| formula | space group | case | functional | remark | result | lab value |
|---|---|---|---|---|---|---|
| In | I4/mmm | +1.6% uniaxial strain along [110] | r2SCAN | - | volume 26.4 Å³ per atom | unstrained In (I4/mmm): volume = 26.02 Å³/atom (diffraction) |
| monoclinic La2Pt2Mg | No. 12 | - | r2SCAN+SOC | - | theoretical band gap 0.00 eV | - |
| hexagonal TaW2N3 | No. 186 | - | HSE06 | doubtful: it includes the strain energy of another functional's geometry | energy of formation -0.16 eV per atom | - |
| VNIF3 | P-1 | - | rVV10 | - | density 3.700 g/cm³; mean distance to the nearest neighbour 1.817 Å; lattice constant a 4.936 Å; lattice constant b 6.972 Å; lattice constant c 7.529 Å; mean distance from the F site to its first shell of neighbours 1.914 Å | - |